Computed values

Formula & Space group & Theory & B$_{0}$ [GPa] & expt. \\
\hline
alpha-Mg$_{3}$N$_{2}$ & - & r2SCAN & 119 & - \\
triclinic C$_{30}$H$_{28}$Co$_{2}$N$_{6}$O$_{10}$ & #2 & r²SCAN+rVV10 & 26 & - \\
orthorhombic In$_{2}$Ni$_{4}$YCa & #25 & r2SCAN & 86 & - \\
tetragonal AlGa$_{7}$La$_{2}$ & #115 & r2SCAN & 73 & - \\
monoclinic La$_{4}$SbAs$_{2}$P & #10 & r²SCAN+rVV10 & 69 & - \\
Ca4PdAu & P4/mmm & r2SCAN & 37 & - \\
alpha-V$_{2}$Cu$_{3}$O$_{8}$ & #2 & r2SCAN & 66 & bulk modulus = 52 GPa (high-pressure synchrotron X-ray diffraction) \\
monoclinic MoCaN$_{3}$ & #12 & r2SCAN & 113 & - \\
orthorhombic Ga$_{3}$Rh$_{5}$ & #65 & r2SCAN & 219 & - \\
monoclinic V$_{2}$ZrBaO$_{8}$ & #12 & r2SCAN & 49 & - \\
BiPt3O6 & Cmmm & r2SCAN & 207 & - \\
Sc4RhCu2Ag & R-3m & r2SCAN & 105 & - \\